Calculated properties

Task: estimate the LMBJ result for Mg3Zn4S5Se2 (R3m) (+3.6% shear strain between [0001] and [11-20]).
Answer: calculated band gap Eg 3.37 eV

Q: What does PBEsol+D3 give for Na2PbSnCl6 (R3) (remark: without LO-TO splitting)?
A: The ω_max(Γ) is 231 cm^-1.

Task: estimate the HSE06 result for K2GaH5 (potassium gallium hydride) (P4/mmm).
Answer: ΔEf -0.13 eV/atom

Task: estimate the PBEsol+DMFT result for α-BiFeO3 (+1% biaxial strain in the (10-10) plane).
Answer: maximum dynamically screened moment of a d shell in the paramagnetic state 4.690 μB and largest instantaneous d-electron local moment 4.718 μB

Q: What does r2SCAN give for YIn2AlN4 (yttrium indium aluminum nitride) (Pm)?
A: The mean bond length between the In site and its 4 nearest neighbours is 2.161 angstrom.

When unstrained Mg2SiO4 (Fd-3m) is measured, the volume is 9.36 Å³/atom (diffraction).
Q: What does rigid-ion Morse (force field) give for ringwoodite (Mg2SiO4) (+1.5% uniaxial strain along [111])?
A: The V/N is 9.8 Å³ per atom.

Q: What does PBEsol give for BaSr2Tl3S3Cl3 (Cm)?
A: The calculated Eg^dir is 2.549 eV.

Q: What does PBEsol give for intermetallic AgPt3 (Pmmm)?
A: The electronic DOS in a window of about ±0.2 eV centered on the Fermi energy is 1.287 states/eV per atom, the mean Fermi speed is 3.084 10⁵ m/s, the isotropically averaged Drude plasma energy is 5.838 eV and the orientation-averaged ρλ product is 6.588 10⁻¹⁶ Ω m².

Task: estimate the PBEsol result for TiRhGe (P63/mmc).
Answer: V/N 14.4 Å³ per atom

Task: estimate the r2SCAN50 result for InGa4P3Sb2 (R3m) (+3% biaxial strain in the (0001) plane, other dimensions held).
Answer: calculated band gap Eg 2.13 eV

Measurements on Y2Ge2O7 (P41212) find a refractive index of 1.84.
Task: estimate the HSE06+BSE result for Y2Ge2O7 (C2/m).
Answer: RI at 589 nm (incl. excitons) 1.876

Task: estimate the r2SCAN result for Sr2HfS4 (strontium hafnium sulfide) (Pbam).
Answer: first-shell S bond distance (max.) 2.636 angstrom

Q: What does PET-OMAD-S (machine-learned potential) give for BaSrAuSb (barium strontium gold antimonide) (F-43m)?
A: The bulk modulus B0 is 38 GPa.

Q: What does HSE06+D3(BJ) give for NbSn3S8 (niobium tin sulfide) (P-3m1) (at 0.5 GPa)?
A: The wavenumber of the lowest-lying optical phonon at the Brillouin zone centre (negative if imaginary) is -69.18 cm^-1.

As measured, RbTcO4 (I41/a) has a volume of 18.70 Å³/atom (diffraction).
Task: estimate the PBEsol result for scheelite-type RbTcO4.
Answer: V/N 18.5 Å³ per atom

Task: estimate the PET-OMAD-S+D3(BJ) (machine-learned potential) result for InGa3Te3S (P3m1) (+2% biaxial strain in the (0001) plane) (remark: without LO-TO splitting).
Answer: ω_max(Γ) 284 cm^-1

Task: estimate the r2SCAN result for La2Cu2GeSn (P-6m2).
Answer: V/N 23.7 Å³ per atom

Task: estimate the SCAN0 result for ordered CdSe0.5Te0.5 (Pmc2_1).
Answer: calculated Eg^dir 2.362 eV

Q: What does r2SCAN give for Zn2GaAl (C2/m) (at 8 GPa)?
A: The first-shell Al bond distance (max.) is 2.735 angstrom and the relative volume change is -7.688 %.

Q: What does optPBE-vdW give for TaS2 (R-3m) (-2.4% uniaxial strain along [1-100])?
A: The wavenumber of the lowest-lying optical phonon at the Brillouin zone centre (negative if imaginary) is 209.2 cm^-1.

Task: estimate the PET-MAD-S 1.6 (machine-learned potential) result for Sr2AlVO6 (strontium aluminum vanadium oxide) (Fm-3m) (remark: without LO-TO splitting).
Answer: ω_max(Γ) 813 cm^-1

Q: What does HISS give for SrMgPdGe2 (strontium magnesium palladium germanide) (F222)?
A: The V/N is 20.7 Å³ per atom.

Q: What does M05-2X give for MoTlOCl4 (C2) (+1.5% biaxial strain in the (100) plane)?
A: The calculated band gap Eg is 4.75 eV.

Task: estimate the r2SCAN result for SnSi5 (tin silicide) (I-4m2) (+1.5% uniaxial strain along [001]).
Answer: a 3.953 angstrom, cell parameter along the c axis 17.21 angstrom, density ρ 3.201 g cm⁻³, mean NN distance 2.413 angstrom, distance from tin to the closest atom in its first coordination shell 2.557 angstrom and first-shell Sn bond distance (max.) 2.557 angstrom